| compound | space group | functional | V/N [Å3/atom] | experiment |
|---|---|---|---|---|
| Y6IrO12 | R-3, No. 148 | r2SCAN meta-GGA | 13.5 | - |
| Nb2As4O11 | P-1, No. 2 | r2SCAN meta-GGA | 14.8 | - |
| Na2MgTe2 | Ibam, No. 72 | r²SCAN+rVV10 | 30.6 | - |
| Chevrel-phase NdMo6S8 | - | r²SCAN+rVV10 | 18.3 | - |
| Sc4Zn | I4/mmm, No. 139 | r2SCAN meta-GGA | 22.7 | - |
| SrCo2(PO4)2 | P-3, No. 147 | r²SCAN+U | 14.4 | - |
| ScGaO3 | C2/m | DFT (PBEsol) | 11.7 | - |
| Mg3NiO4 | Pm-3m, No. 221 | r2SCAN meta-GGA | 9.2 | - |
| Ba2CrO5 | C2/m, No. 12 | r²SCAN0 | 18.0 | - |
| CeTe2I2 | C2/m, No. 12 | r²SCAN+rVV10 | 40.2 | - |
| Y3Pd6Zn2 | Im-3m, No. 229 | r2SCAN meta-GGA | 19.0 | - |
| MgPt3 | Pm-3m | r2SCAN meta-GGA | 15.1 | MgPt3 (P4/mmm): volume 14.00 Å³/atom (diffraction) |